With r2SCAN+rVV10, we obtain for CaMnN2 in R-3m a volume of 10.7 Å³ per atom.
With r²SCAN, we obtain for LiVPO$_5$H in P$\bar{1}$ a volume of 9.7 Å³ per atom.
Calculations on Sn$_2$Na$_3$C$_{16}$ in C2/m with r2SCAN+rVV10 yield a volume of 13.6 Å³ per atom.
With r2SCAN+rVV10, we obtain for LaI$_2$ in P$\bar{3}$m1 a volume of 40.1 Å³ per atom. As measured, LaI2 (I4/mmm) has a volume of 35.81 Å³/atom (diffraction).
With r2SCAN+rVV10, we obtain for Tc$_2$CrO$_8$ in C2/m a volume of 13.4 Å³ per atom.
With r2SCAN+rVV10, we obtain for AuPtRbS$_2$ in C2/m a volume of 24.4 Å³ per atom.
Calculations on KScS2 in R-3m with GGA-PBE yield a volume of 23.3 Å³ per atom. When KScS2 (R-3m) is measured, the volume is 22.76 Å³/atom (292 K, diffraction).
With r2SCAN+rVV10, we obtain for GaCr$_5$ in C2/m a volume of 12.9 Å³ per atom.
Calculations on Au$_3$Tm in Pmmn with r²SCAN yield a volume of 19.2 Å³ per atom. In the lab, it shows a volume of 18.83 Å³/atom (diffraction).
Calculations on Ga$_2$Mn in P4/mmm with r²SCAN yield a volume of 16.0 Å³ per atom.
Calculations on UCsTeSe in R$\bar{3}$m with GGA-PBE yield a volume of 36.6 Å³ per atom.
With GGA-PBE, we obtain for OsReTiSi in F$\bar{4}$3m a volume of 14.0 Å³ per atom.
Calculations on MgLi$_8$Ge in C2/c (spin polarisation off) with GGA-PBE yield a volume of 17.9 Å³ per atom.
With r²SCAN, we obtain for Ga$_2$S$_3$ in C2/m a volume of 19.5 Å³ per atom. Measurements on Ga2S3 (Cc) find a volume of 21.34 Å³/atom (294 K, diffraction).
With r²SCAN, we obtain for Be$_2$CaAs$_2$ in P$\bar{3}$m1 a volume of 17.7 Å³ per atom.
Calculations on RuB$_2$ in Pmmn with r²SCAN yield a volume of 9.0 Å³ per atom. When it is measured, the volume is 8.97 Å³/atom (diffraction).
Calculations on K2WTcO6 in P-6m2 with r²SCAN yield a volume of 13.6 Å³ per atom.
Calculations on Al$_2$SrS$_4$ in I$\bar{4}$ with GGA-PBE yield a volume of 24.9 Å³ per atom.
With r²SCAN, we obtain for CsLi(BF4)2 in P-4 a volume of 19.3 Å³ per atom.
Calculations on Ni$_9$O$_{10}$ in P4/m with r2SCAN+U yield a volume of 9.4 Å³ per atom.
Calculations on Y3Pt2AgIn3 in P-62m with r²SCAN yield a volume of 22.0 Å³ per atom.
Calculations on CdSeO$_3$ in Pnma with r2SCANh yield a volume of 13.5 Å³ per atom. Experimentally, it has a volume of 13.43 Å³/atom (298 K, diffraction).
Calculations on Sc$_2$CF$_2$ in P$\bar{3}$m1 with r²SCAN yield a volume of 12.6 Å³ per atom.
With r²SCAN, we obtain for CeMnNi4 in F-43m a volume of 13.8 Å³ per atom.
With r²SCAN, we obtain for PdPtF6 in R-3 a volume of 13.1 Å³ per atom. In experiments on PdPtF6 (R-3), the volume is 13.11 Å³/atom (diffraction).
Calculations on IrSeBr in P2$_1$/m with r2SCAN+D4 yield a volume of 22.9 Å³ per atom.
Calculations on BeZn$_2$MgTe$_4$ in Pmn2$_1$ with r2SCAN+rVV10 yield a volume of 27.8 Å³ per atom.
With r2SCAN+rVV10, we obtain for rock salt TlBr in Fm$\bar{3}$m a volume of 36.0 Å³ per atom. Experiment gives TlBr (Pm-3m) a volume of 31.52 Å³/atom (diffraction).
Calculations on Pb$_3$Cs$_5$F$_{15}$ in P6$_3$mc with r2SCAN+rVV10 yield a volume of 20.3 Å³ per atom.
Calculations on MnMg$_2$H$_7$ in P4$_2$nm with r²SCAN yield a volume of 7.3 Å³ per atom.
Calculations on InMgLa in P6$_3$/mmc (spin polarisation off) with r²SCAN yield a volume of 28.6 Å³ per atom.
Calculations on AlAuMg in Pnma with r²SCAN yield a volume of 18.0 Å³ per atom.